Computed values

compound & space group & system & expt. & theory & remark & result \\
\hline
zinc-blende ZnSe & F-43m & - & shear modulus = 29 GPa (polycrystal, 298 K), Young's modulus = 70.3 GPa (polycrystal, CVD material), C11 = 81 GPa (298 K), C12 = 49.8 GPa (298 K), C44 = 44.1 GPa (cubic ZnS structure), Poisson's ratio = 0.28 (sphalerite, CVD material) & PET-OMat-S+D3(BJ) (machine-learned potential) & - & shear modulus (Hill average) 27.39 GPa; Young's modulus (Hill average) 71.76 GPa; elastic constant C11 84.95 GPa; elastic constant C12 51.99 GPa; elastic constant C44 38.49 GPa; Poisson's ratio (Hill average) 0.310 \\
C$_{2}$PbSi & P6$_{3}$mc & - & - & HSE06@PBE & - & computed band gap 1.5 eV \\
CuAu-ordered GaAlAs2 & P-4m2 & +2% biaxial strain in the (001) plane, other dimensions held & - & GFN1-xTB (tight binding) & - & energy relative to the unstrained cell 7.280 meV/atom; mean in-plane stress, positive in tension 2.311 GPa \\
NaTlZn2F6 & Pmm2 & - & - & SCAN & doubtful & hole mass (harmonic mean over directions) 1.579 m_e \\
MgN$_{4}$Si$_{2}$Zn & P2$_{1}$ & -1.5% uniaxial strain parallel to [001] & - & PBE & - & longest distance from Si to its first shell of neighbours 1.772 Å; mean transverse strain 0.415 % \\
wurtzite InP & P63mc & -0.8% uniaxial strain along [1-100] & InP (P63mc): a = 4.142, c = 6.801 Å (nanostructure, X-ray diffraction); unstrained InP (F-43m): density = 4.784 g/cm³ & PBEsol & - & lattice constant a 4.128 Å; lattice constant c 6.818 Å; density 4.785 g/cm³; mean distance to the nearest neighbour 2.537 Å; shortest distance from P to its first shell of neighbours 2.537 Å; longest distance from P to its first shell of neighbours 2.550 Å \\
cubic perovskite SRO & - & - & SrRuO3 (orthorhombic distorted perovskite (GdFeO3 type), Pnma): saturation moment per atom = 0.28 μB (high-field magnetization) & PBEsol & not the ground state; doubtful & magnetic moment 0.3 μB per atom \\
calcium cyanamide & R$\bar{3}$m & (0001) plane strained biaxially by -0.5% & unstrained CaCN2 (R-3m): volume = 14.54 Å³/atom (diffraction) & r²SCAN & - & volume 14 Å³ per atom \\